hybrid DFT (HSE06) run on ordered PbSe0.2Te0.8 (space group C2/m) finished: calculated minimum direct energy gap = 1.194 eV
DFT-LDA run on magnesium beryllium oxide (MgBe3O4) (space group P3m1) finished: calculated minimum direct energy gap = 4.581 eV
HSE06@PBE run on wurtzite MgTe (space group P63mc), (10-10) surface, 12.0 Å film finished: calculated minimum direct energy gap = 3.186 eV [measured: bulk MgTe (β, wurtzite, P63mc): band gap = 3.49 eV (direct)]
HSE06@PBE run on ordered Sb2Se1.5Te1.5 (space group Cm), 2D sheet, 2L finished: calculated minimum direct energy gap = 0.638 eV
HSE06@PBE run on In3Al2P2As3 (space group Cm), (010) surface, 4.1 Å film finished: calculated minimum direct energy gap = 2.643 eV
HSEsol run on NaAgH2F4 (space group C2/m) finished: calculated minimum direct energy gap = 4.446 eV
revPBE run on ordered Mg0.5Cd0.5S0.5Se0.5 (space group P3m1), (11-20)-oriented surface, thickness t = 8.3 Å finished: calculated minimum direct energy gap = 2.470 eV
PBE+D3(BJ) run on indium(II) sulfide (space group P6_3/mmc), 2D sheet, 3L finished: calculated minimum direct energy gap = 1.188 eV [measured: bulk InS (orthorhombic, Pnnm): smallest direct gap = 2.58 eV (single crystal, 10 K, optical absorption)]